{"compound": "orthorhombic EuF3", "method": "DFT-PBEsol", "volume [Å³ per atom]": 13, "experimental value": "volume 12.74 Å³/atom (diffraction)"}
{"compound": "euclase (BeAlSiO4(OH))", "method": "DFT-PBEsol", "volume [Å³ per atom]": 9, "experimental value": "volume 8.67 Å³/atom (diffraction)"}
{"compound": "beta-MgMoO4", "space_group": "#12", "method": "vdW-DF3-opt2", "volume [Å³ per atom]": 14, "experimental value": "volume 13.23 Å³/atom (293 K, diffraction)"}
{"compound": "RhPb", "space_group": "P6/mmm", "method": "HSE06+D3", "volume [Å³ per atom]": 20, "experimental value": "volume 20.61 Å³/atom (diffraction)"}
{"compound": "wurtzite-stannite Cu2MgSiS4", "method": "revTPSS", "volume [Å³ per atom]": 19, "experimental value": "volume 18.83 Å³/atom (293 K, diffraction)"}
{"compound": "CoB", "space_group": "#62", "method": "BLYP", "volume [Å³ per atom]": 8, "experimental value": "volume 7.86 Å³/atom (diffraction)"}
{"compound": "Rb2AgVS4", "space_group": "#70", "method": "vdW-DF2", "volume [Å³ per atom]": 30, "experimental value": "volume 28.16 Å³/atom (diffraction)"}
{"compound": "calcite CaCO3", "space_group": "R-3c", "method": "PBEsol, at 300 K with vibrations, on the crystal relaxed again in that", "volume [Å³ per atom]": 12, "experimental value": "volume 12.25 Å³/atom (295 K, diffraction)"}
{"compound": "K", "space_group": "Im-3m", "method": "r2SCANh", "volume [Å³ per atom]": 77, "experimental value": "volume 75.62 Å³/atom (diffraction)"}
{"compound": "wakefieldite (YVO4)", "method": "rVV10", "volume [Å³ per atom]": 14, "experimental value": "volume 13.28 Å³/atom (diffraction)"}
{"compound": "rhodochrosite (MnCO3)", "method": "r2SCAN+U, at 300 K with vibrations", "volume [Å³ per atom]": 10, "experimental value": "volume 10.32 Å³/atom (diffraction)"}
{"compound": "C15 YAl2", "method": "HSE06+D3", "volume [Å³ per atom]": 19}